rhombohedral SnCoF$_{6}$ [R$\bar{3}$, No. 148] by DFT-r2SCAN -> c lattice constant 13.82 Å, ρ$_{calc}$ 4.540 g/cc, mean NN distance 1.983 Å; vs experiment: a = 5.211, c = 13.933 Å